Simulation summary

- rocksalt BaTe: r²SCAN+D3(BJ) cell volume per atom 43.3 Å³/atom; vs experiment: volume 42.62 Å³/atom (diffraction)
- AlAs2B [#115]: DFT (PBEsol) (remark: doubtful) cell volume per atom 18.0 Å³/atom
- MoWSi4 [Cmmm]: DFT (PBEsol) cell volume per atom 13.3 Å³/atom
- MgO [#225]: PW91 cell volume per atom 9.8 Å³/atom; vs experiment: volume 9.34 Å³/atom (diffraction)
- Ca3Bi2 [P-3m1]: DFT (LDA) cell volume per atom 32.7 Å³/atom
- BaK3 [#225]: PET-OMAD-S (machine-learned potential) cell volume per atom 70.0 Å³/atom
- hcp Mg: DFT (r2SCAN) cell volume per atom 22.6 Å³/atom; vs experiment: volume 23.79 Å³/atom (diffraction)
- antifluorite Li2Te, at 4.5 GPa: WC cell volume per atom 20.1 Å³/atom; vs experiment: Li2Te (Fm-3m) at ambient pressure: volume 22.93 Å³/atom (diffraction)
- Ti [#225]: MEAM (force field) cell volume per atom 17.6 Å³/atom; vs experiment: Ti (P63/mmc): volume 17.66 Å³/atom (diffraction)
- AgPdSn2 [#164]: optB86b-vdW cell volume per atom 21.5 Å³/atom
- wurtzite TeZn [#186], +0.8% uniaxial strain along [0001]: DFT (PBEsol) cell volume per atom 27.9 Å³/atom; vs experiment: unstrained TeZn (P63mc): volume 27.59 Å³/atom (diffraction)
- wurtzite MgS [#186]: DFT (PBEsol) cell volume per atom 22.5 Å³/atom; vs experiment: MgS (Fm-3m): volume 17.61 Å³/atom (diffraction)